{"formula": "Re₂S₃Se", "sg": "P3m1", "xc": "PBE+D3(BJ)", "unit-cell parameter a [angstrom]": 3.129, "length of lattice vector c [angstrom]": 12.24, "density ρ [g cm⁻³]": 8.764, "nearest-neighbor distance averaged over all atoms [angstrom]": 2.415, "Re–neighbour distance averaged over the 6 closest atoms [angstrom]": 2.435}
{"formula": "Li₄SrSe₂I₂", "sg": "P4/mmm", "xc": "DFT (PBEsol)", "unit-cell parameter a [angstrom]": 4.700, "length of lattice vector c [angstrom]": 11.27}
{"formula": "HfReS₂Se₂", "sg": "P6̄m2", "case": "substitutional Br on the S site, 1 in every 8 substituted", "xc": "PBE+D3(BJ)", "unit-cell parameter a [angstrom]": 3.444, "length of lattice vector c [angstrom]": 12.22, "average nearest-neighbor distance at the 3-coordinate dopant site [angstrom]": 2.720, "change in average atomic volume [%]": 1.753}
{"formula": "BaTi₂As₂O", "sg": "P4/mmm", "xc": "DFT (PBE)", "unit-cell parameter a [angstrom]": 4.060, "length of lattice vector c [angstrom]": 7.397, "measured": "a = 4.046, c = 7.272 Å (powder)"}
{"formula": "YHfC₄", "sg": "Pmmm", "case": "substitutional Ca on the Y site, x_Ca = 25%", "xc": "DFT (PBEsol)", "unit-cell parameter a [angstrom]": 2.718, "length of lattice vector b [angstrom]": 3.631, "length of lattice vector c [angstrom]": 6.166, "average nearest-neighbor distance at the 14-coordinate dopant site [angstrom]": 2.790, "change in average atomic volume [%]": 0.538}
{"formula": "Ta2O5", "sg": "Cmmm", "case": "N substituting for O (site 3 of 3), 20% N", "xc": "DFT (LDA)", "unit-cell parameter a [angstrom]": 3.778, "length of lattice vector b [angstrom]": 13.15, "length of lattice vector c [angstrom]": 3.855, "average nearest-neighbor distance at the 2-coordinate dopant site [angstrom]": 1.908, "change in average atomic volume [%]": 1.951}
{"formula": "YSc₆AlN₈", "sg": "C2/m", "xc": "DFT (PBE)", "unit-cell parameter a [angstrom]": 10.12, "length of lattice vector b [angstrom]": 4.566, "length of lattice vector c [angstrom]": 8.979}
{"formula": "HfTiGe2Te8", "sg": "Cm", "xc": "rVV10", "unit-cell parameter a [angstrom]": 16.18, "length of lattice vector b [angstrom]": 4.018, "length of lattice vector c [angstrom]": 11.10}
{"formula": "AlGaAs₂", "sg": "Cm", "case": "substitutional Si on the Ga site (site 1 of 2), x_Si = 25%", "xc": "DFT (r2SCAN)", "unit-cell parameter a [angstrom]": 14.79, "length of lattice vector b [angstrom]": 4.011, "length of lattice vector c [angstrom]": 6.954, "average nearest-neighbor distance at the 4-coordinate dopant site [angstrom]": 2.425, "change in average atomic volume [%]": -0.314}
{"formula": "HfZrO4", "sg": "P-4m2", "case": "Y substituting for Hf, 1 in 4", "xc": "DFT (PBEsol)", "unit-cell parameter a [angstrom]": 3.621, "length of lattice vector c [angstrom]": 5.132, "average nearest-neighbor distance at the 4-coordinate dopant site [angstrom]": 2.281, "change in average atomic volume [%]": 2.498}
{"formula": "ω-Zr", "sg": "P6/mmm", "xc": "DFT (PBE)", "unit-cell parameter a [angstrom]": 5.042, "length of lattice vector c [angstrom]": 3.148, "measured": "a = 5.036, c = 3.109 Å (ω (hexagonal), metastable after pressure release)"}
{"formula": "Ge2SbAlTe5", "sg": "P3m1", "case": "Cd substituting for Al, 1 in 4", "xc": "rVV10", "unit-cell parameter a [angstrom]": 4.281, "length of lattice vector c [angstrom]": 17.02, "average nearest-neighbor distance at the 6-coordinate dopant site [angstrom]": 3.061, "change in average atomic volume [%]": 0.563}
{"formula": "Ti₂NbRu₄Al", "sg": "R3̄m", "case": "substitutional Pb on the Al site, 1 in every 4 substituted", "xc": "DFT (PBE)", "unit-cell parameter a [angstrom]": 4.388, "length of lattice vector c [angstrom]": 21.57, "average nearest-neighbor distance at the 14-coordinate dopant site [angstrom]": 2.907, "change in average atomic volume [%]": 1.802}
{"formula": "BiSbTe3", "sg": "R-3m", "xc": "PBE+D3(BJ)", "unit-cell parameter a [angstrom]": 4.330, "length of lattice vector c [angstrom]": 60.10, "density ρ [g cm⁻³]": 7.284, "nearest-neighbor distance averaged over all atoms [angstrom]": 3.063, "avg. interlayer spacing [angstrom]": 10.02}
{"formula": "PtPdGeSi", "sg": "Pm", "xc": "DFT (PBEsol)", "unit-cell parameter a [angstrom]": 5.704, "length of lattice vector b [angstrom]": 3.548, "length of lattice vector c [angstrom]": 6.075}
{"formula": "beta-NaS", "sg": "P6₃/mmc", "xc": "DFT (PBE)", "unit-cell parameter a [angstrom]": 4.519, "length of lattice vector c [angstrom]": 10.31, "measured": "a = 4.494, c = 10.228 Å (X-ray rotation and powder photographs)"}